## ZnCd4S3Se2 (Imm2)
GGA-PBEsol results
remark: doubtful
low-frequency dielectric constant: 10.6

## gamma-CuTi (P4/nmm)
DFT-LDA results
wavenumber of the lowest-lying optical phonon at the Brillouin zone centre (negative if imaginary): 194.9 1/cm

## TlPtTiLi (F-43m)
HSE results
calculated Eg: 1.20 eV

## K2Li4PSb (Pmm2)
GGA-PBEsol results
wavenumber of the lowest-lying optical phonon at the Brillouin zone centre (negative if imaginary): 62.82 1/cm

## SnHf2N MAX phase
TM results
calculated Eg: 0.00 eV

## VHfSe4 (P2/m)
r²SCAN+D3(BJ) results
cell volume per atom: 22.6 Å³ per atom

## Ga2ZnSeS3 (Cm)
PET-OMat-S+D3(BJ) (machine-learned potential) results
formation energy from the elements: -0.77 eV atom⁻¹

## TiKO3 (C2/m), on the lattice of KHfO3
MACE-MPA-0 (machine-learned potential) results
remark: without LO-TO splitting
highest-frequency Γ mode without LO–TO splitting: 856 1/cm

## PbCoIrMn (F-43m), at 12 GPa
WC results
magnetic moment per atom: 1.26 μ_B/atom

## PbHfO4 (I4_1/a)
r²SCAN results
cell volume per atom: 12.0 Å³ per atom

## ScBiSbInO6 (R3), at 2 GPa
r²SCAN results
relative volume change: -4.114 %

## Zr2CdN (R3m)
r²SCAN results
ρ(300 K): 31.5 micro-ohm cm

## V2Al (Cmcm), at 6 GPa
HSE results
density of states within about 0.2 eV of the Fermi energy: 0.538 states/eV per atom

## Au2SrP (I-4m2)
GGA-PBEsol results
density of states within about 0.2 eV of the Fermi energy: 0.476 states/eV per atom
average Fermi velocity: 4.062 10⁵ m/s
GH: 19.33 GPa
E_VRH: 53.81 GPa
C11: 169.0 GPa
C12: 37.83 GPa

## Ba2SbBr (R-3m)
r²SCAN results
remark: doubtful
orientationally averaged effective hole mass (harmonic average): 0.718 m₀

## NiTi2B2 (P4/mbm)
HSE results
density of states within about 0.2 eV of the Fermi energy: 0.345 states/eV per atom

## BiCdCsBr6 (P312)
DFT-LDA results
orientationally averaged effective hole mass (harmonic average): 3.265 m₀
GH: 3.58 GPa
E_VRH: 9.73 GPa
C11: 27.02 GPa
C12: 17.34 GPa

## HgMgO2 (R-3m)
GGA-PBEsol results
wavenumber of the lowest-lying optical phonon at the Brillouin zone centre (negative if imaginary): 133.6 1/cm
relative permittivity εr (electronic contribution, averaged over directions): 5.294
static refractive index n(0) averaged over directions: 2.301

## VAgAl2 (P4/mmm)
AM05 results
remark: doubtful
average Fermi velocity: 3.776 10⁵ m/s

## LuNi2P2 (P-3m1)
HSE results
remark: doubtful: it includes the strain energy of another functional's geometry
formation energy from the elements: -0.94 eV atom⁻¹

## PbLiSb (F-43m)
PET-MAD-S 1.6 (machine-learned potential) results
wavenumber of the lowest-lying optical phonon at the Brillouin zone centre (negative if imaginary): 97.33 1/cm

## Rh3NbGe2 (P4/mmm)
HSE results
calculated Eg: 0.00 eV

## Pt8La2SrBa (Immm)
r²SCAN results
calculated Eg: 0.00 eV

## Sr3SeTe2 (P-3m1)
TASK results
electron band mass: 0.36 m₀

## Cu2SiSe3 (Imm2)
PET-OMat-S (machine-learned potential) results
remark: without LO-TO splitting
highest-frequency Γ mode without LO–TO splitting: 406 1/cm

## Au2PtZn4 (R-3m)
GGA-PBEsol results
C33: 201.9 GPa
C44: 26.60 GPa
Poisson's ratio (Voigt–Reuss–Hill average): 0.379
longitudinal sound velocity vl (polycrystalline): 3.727 km/s
speed of sound (shear waves, polycrystal): 1.647 km/s
θD from elastic constants: 219.9 K

## SrLa2O4 (Cmcm)
HSEsol+SOC results
calculated smallest direct gap: 3.989 eV

## beta-Zn2P2O7
HISS results
cell volume per atom: 10.7 Å³ per atom
experiment: Zn2P2O7 (C2/c): volume 10.96 Å³/atom (diffraction)

## BaCdOSe (P63mc), +1.5% biaxial strain in the (0001) plane
DFT-LDA results
low-frequency dielectric constant: 11.8

## SnIn3AgAu (Pmm2), at 3 GPa
r²SCAN+SOC results
density of states within about 0.2 eV of the Fermi energy: 0.341 states/eV per atom

## ZnBeHgTe3 (P3m1)
GGA-PBEsol results
θD from elastic constants: 202.1 K

## SrBrI (C2/m)
r²SCAN+rVV10+SOC results
calculated smallest direct gap: 4.395 eV
experiment: SrBrI (Pnma): optical gap 5.7 eV (78 K)